Simulation summary

GW (G₀W₀@PBE) run on α-GeS finished: calculated minimum vertical band gap = 1.532 eV; vs experimental value: smallest direct gap = 1.7 eV (single crystal, 20 K, photoreflectance)
GW (G₀W₀@PBE) run on GeSi3 [P-4m2] finished: calculated minimum vertical band gap = 1.144 eV
HSE06 run on GaIn4P5 [I-4m2] finished: calculated minimum vertical band gap = 1.351 eV; vs experimental value: Ga0.2In0.8P (alloy, F-43m): band gap = 1.54 eV (single crystal, 300 K, direct, absorption)
PBE run on MoWS4, 2D slab, biaxial strain ε_∥ = +0.5% finished: calculated minimum vertical band gap = 1.653 eV
HSE06 run on cristobalite-type BPO4, uniaxial strain ε = -1.5% along [110] finished: calculated minimum vertical band gap = 9.438 eV
HSE03 run on ilmenite-type SnMgO3 [R-3] finished: calculated minimum vertical band gap = 4.543 eV
GW (G₀W₀@PBE) run on AlGaAs2 [P-4m2], +1.6% biaxial strain in the (001) plane finished: calculated minimum vertical band gap = 1.576 eV
HSEsol run on Ge2C3 [R-3m] finished: calculated minimum vertical band gap = 1.221 eV
HSE06 run on wurtzite ZnSe [P63mc] finished: calculated minimum vertical band gap = 2.497 eV; vs experimental value: band gap = 2.8 eV (wurtzite)
HSE06@PBE run on Mg5Cd3S8 [P3m1] finished: calculated minimum vertical band gap = 2.768 eV
GW (G₀W₀@PBE) run on ZnBeO2 [P3m1], uniaxial strain ε = -0.5% along [1-100] finished: calculated minimum vertical band gap = 4.029 eV
vdW-DF-cx run on ZnPbS2 [P-6m2] finished: calculated minimum vertical band gap = 0.703 eV